| Compound | Space group | System | Functional | Remark | Result | experiment |
|---|---|---|---|---|---|---|
| MgSe (magnesium selenide) | R3m | [11̄00] axis strained uniaxially by +3% | PBEsol | - | strain-induced change in total energy 3.080 meV/atom; uniaxial stress (tension positive) 1.299 GPa | - |
| Pt3Al | P-6m2 | on the lattice of Au3Al | HSE06 | doubtful | avg. Fermi velocity v_F 7.802 10⁵ m/s | - |
| AgAuInBS4 | I-4 | - | PET-MAD-S 1.6 (machine-learned potential) | - | volume 20 Å3/atom | - |
| W2Re2TeSSe6 | Pm | - | SCAN | doubtful: it includes the strain energy of another functional's geometry | formation enthalpy -0.3 eV per atom | - |
| NiMn | R3̄m | - | PET-OMat-S (machine-learned potential) | - | volume 11 Å3/atom | NiMn (P4/mmm): volume = 11.89 Å³/atom (diffraction) |
| CoSnO₃ (cobalt metastannate) | R3̄ | - | PBEsol | without LO-TO splitting | ω_max(Γ) 572 1/cm | - |
| Pt₂AgCu₅ | I4/mmm | - | r²SCAN+SOC | - | volume 13 Å3/atom | - |
| MgCd₂PbSSe₃ | Pm | - | PBEsol | without LO-TO splitting | ω_max(Γ) 354 1/cm | - |